DFT results

TaNbPd4 (Pmmm) by r2SCAN → Im ε$_{inter}$ at ħω = 3 eV 20, Im ε$_{inter}$ at ħω = 5 eV 11
Co1 Cu1 Ge1 (P4/nmm) by r2SCAN → Drude plasma energy ħΩ_p 3.27 eV, square root of the mean-square Fermi velocity 4.21 ×10⁵ m/s, ρλ 20.5 ×10⁻¹⁶ Ω m², minimum plasma energy ħω_p 2.41 eV, maximum plasma energy ħω_p 3.62 eV, ρλ along the most favorable axis 17.7 ×10⁻¹⁶ Ω m²
NiTi2O2(PO4)2 (P21/c) by r²SCAN+U shifted to the HSE06 gap → static index of refraction (electronic only) 1.90, optical dielectric constant 3.63, refractive index n (λ = 589 nm) 1.95, Δn (long-wavelength limit) 0.184, double refraction for 589 nm light 0.210, Abbe number (ν$_{d}$) 28
Ce2 Cs2 S6 Ti1 (C2/m) by r²SCAN+rVV10 → heat of formation -1.91 eV atom⁻¹
Ag1 Ga1 La1 Sc1 (F-43m) by r2SCAN (remark: metallic, and in good metals electrons carry most of the heat) → bulk-to-shear modulus ratio 3.16, longitudinal speed of sound 3.90 km s⁻¹, S-wave velocity V$_{S}$ 1.84 km s⁻¹, average sound speed v$_{avg}$ 2.07 km s⁻¹, T$_{Debye}$ 215 K, κ$_{L}$,min 0.51 W/m·K
Al1 O2 Pt1 (P6$_{3}$/mmc) by r2SCAN → density of states at the Fermi energy 0.12 per eV per atom
Br6 Fr2 Pd1 (Fm-3m) by HSE06 → computed band gap E$_{g}$ 1.61 eV
MoNi2Si2 (P4/mbm) by r2SCAN → optical absorption per unit volume of a small spherical particle in water between 400 and 700 nm 7.4 μm²/μm³, optical absorption per unit volume of a small spherical particle in water between 700 and 1350 nm 4.6 μm²/μm³
KZnSbS3 (P21/m) by r²SCAN + spin-orbit coupling → energy separation of the spin-split valence bands 0.00 meV, α (VB spin splitting) 0.00 eV Å, magnitude of the conduction-band spin splitting 0.00 meV, CB spin-splitting coefficient α 0.00 eV Å
Fe3 Ga3 Mn2 (Pmmm) by r2SCAN → mean Mn Bader volume 11.8 Å³, mean Fe Bader volume 12.5 Å³, mean Ga Bader volume 14.1 Å³
I6 In2 Tl1 U1 (R3) by r²SCAN+U → number of 6s electrons per thallium atom in filled states 2.0, thallium 6s band centre (filled states only, valence band top at zero) -5.09 eV, number of 6p electrons per thallium atom in filled states 0.9, number of 5s electrons per indium atom in filled states 2.0, indium 5s band centre (filled states only, valence band top at zero) -3.24 eV, number of 5p electrons per indium atom in filled states 0.9
iron tetrapolyvanadate (Fe$_{2}$V$_{4}$O$_{13}$) (P2$_{1}$/c) by r²SCAN+U shifted to the HSE06 gap → static index of refraction (electronic only) 2.07, optical dielectric constant 4.30, refractive index n (λ = 589 nm) 2.17, Δn (long-wavelength limit) 0.044, double refraction for 589 nm light 0.045, Abbe number (ν$_{d}$) 15
Hf2Fe (I4/mcm) by r2SCAN → Fe spin moment magnitude (with SOC) 1.07 μB
Cu1 Ru1 Zn1 (P4/nmm) by r2SCAN → Drude plasma energy ħΩ_p 5.18 eV, square root of the mean-square Fermi velocity 5.12 ×10⁵ m/s, ρλ 10.3 ×10⁻¹⁶ Ω m², minimum plasma energy ħω_p 3.48 eV, maximum plasma energy ħω_p 5.85 eV, ρλ along the most favorable axis 8.27 ×10⁻¹⁶ Ω m²
Pu1 Rb2 Se6 U1 (Fm-3m) by r²SCAN+rVV10 → number of 5f electrons per plutonium atom in filled states 5.1, occupied Pu 5f band center relative to the Fermi level -1.71 eV, number of 4p electrons per selenium atom in filled states 4.4, occupied Se 4p band center relative to the Fermi level -2.20 eV
Hf3Mn8Al (P3m1) by r2SCAN → heat of formation -0.17 eV atom⁻¹
Bi1 Pd2 Pt1 (P4/mmm) by r2SCAN → avg. Im ε$_{inter}$ for λ from 800 to 2500 nm 20
Co1 Eu1 H6 La1 (F-43m) by r2SCAN → minimum cobalt–hydrogen bond distance d$_{min}$ 1.69 Å, minimum europium–hydrogen bond distance d$_{min}$ 2.58 Å, minimum lanthanum–hydrogen bond distance d$_{min}$ 2.58 Å
Y3SbO3 (C2/m) by r2SCAN → bulk modulus 107 GPa
γ-ammonium hexafluorosilicate by r²SCAN+rVV10 → mean atomic volume 7.6 Å^3/atom; vs measured: volume 8.50 Å³/atom (290 K, diffraction)
Gd2CI2 (P-3m1) by r²SCAN+rVV10 → EFG tensor eigenvalue V$_{zz}$ for I 10.6 ×10²¹ V/m², electric field gradient asymmetry η at the iodine nucleus 0.00, magnitude of e²qQ/h at the I site 177 MHz, max. NQR freq. (I) 53.1 MHz
N2 O1 Zr6 (Pnnm) by r2SCAN → Im ε$_{inter}$ at ħω = 0.5 eV 50, Im ε$_{inter}$ at ħω = 0.75 eV 30, Im ε$_{inter}$ at ħω = 1 eV 28, Im ε$_{inter}$ at ħω = 1.25 eV 21, Im ε$_{inter}$ at ħω = 1.5 eV 20, Im ε$_{inter}$ at ħω = 2 eV 15
LaPt2Ag2 (I4/mmm) by r2SCAN → Drude plasma energy ħΩ_p 4.25 eV, square root of the mean-square Fermi velocity 5.62 ×10⁵ m/s, ρλ 18.0 ×10⁻¹⁶ Ω m², minimum plasma energy ħω_p 4.01 eV, maximum plasma energy ħω_p 4.69 eV, ρλ along the most favorable axis 12.7 ×10⁻¹⁶ Ω m²
Cs4 Re6 S13 (C2/c) by r²SCAN+rVV10 → DOS effective mass m$_{d}$* of the conduction band 4.9 m_0, effective density of states in the conduction band at 300 K 2.7e+20 per cm³, energy offset of the second conduction band from the first 0.00 eV, hole eff. mass 1.9 m_0, m$_{h}$* (DOS) 2.6 m_0, N$_{v}$ at 300 K 1e+20 per cm³